Computed values

C15 HfNi2 (Fd-3m, no. 227), gold dopant on a nickel site (Au_Ni), substituted fraction x = 1/16 / RPBE (remark: doubtful: it includes the strain energy of another functional's geometry) / substitution energy: 0.62 eV
CuZnSSe (P3m1) / PET-OMat-S (machine-learned potential) / shear modulus (Hill average): 21.54 GPa / Young's modulus (Hill average): 58.35 GPa / elastic constant C11: 92.20 GPa / elastic constant C12: 56.19 GPa / elastic constant C13: 45.47 GPa / elastic constant C33: 126.2 GPa
AgCuIn4(100) slab (I422, no. 97), 10.2 Å thick film / PBEsol / surface energy: 0.71 J/m²
BiSbSeTe2 (P21/m), sheet, 3 layers / PBE+D3(BJ) / electron affinity: 4.51 eV
MnP-type PtSi(010) slab, 5.5 Å thick film / PBE / work function: 4.81 eV [measured: PtSi (Pnma): work function 4.97 eV]
simple cubic Ge (Pm-3m, no. 221), neutral boron at an interstitial site (B_i), 32-atom host supercell, chemical potentials taken from the elemental phases / PET-MAD-S 1.6 (machine-learned potential) / formation energy: 1.96 eV
TiSiC2 (P3m1, no. 156) / PBE / calculated band gap: 1.09 eV
Nb5C2N3 (P-6m2), neutral Nb vacancy (next to 6 C), 40-atom cell / PBEsol / density of states within about 0.4 eV of the Fermi level: 0.360 states/eV per atom
GaAl2P3(010) slab (Imm2, no. 44), 11.7 Å thick film / r²SCAN / ionization potential: 5.82 eV
InGaO3(0001) slab (R-3, no. 148), 19.1 Å thick film / PBE+D3(BJ) / ionization potential: 6.21 eV
PdZn (R-3m, no. 166), neutral missing zinc atom (v_Zn), palladium-rich, 32 atoms/cell / PBE (remark: doubtful: it includes the strain energy of another functional's geometry) / formation energy: 0.39 eV
ordered Ge0.4Si0.6O2 (C2, no. 5), neutral germanium-on-silicon antisite defect (Ge_Si) (site 1 of 2), 30-atom host supercell, chemical potentials taken from the elemental phases / PET-OMAD-S (machine-learned potential) / formation energy: 3.55 eV
YInB2N4(010) slab (Cm, no. 8), 7.2 Å thick film / PBE / ionization potential: 4.28 eV
HfGeSi4N8 (I-4, no. 82) / MACE-MPA-0 (machine-learned potential) / highest zone-centre vibration of the computed cell: 885.4 cm⁻¹
Ti3C2Ge MAX phase, boron dopant on a carbon site (B_C), 25% B doping / PBE (remark: doubtful: the average over energy may be far from the value at the Fermi level itself, and can even change the other way) / density of states within about 0.4 eV of the Fermi level: 0.378 states/eV per atom
1T-TaSe2 (P-3m1, no. 164), 2D sheet, 2-layer stack / optB88-vdW / work function: 5.01 eV [measured: TaSe2 (P63/mmc): work function 5.5 eV (film, 4 layers, in-situ ultraviolet photoemission)]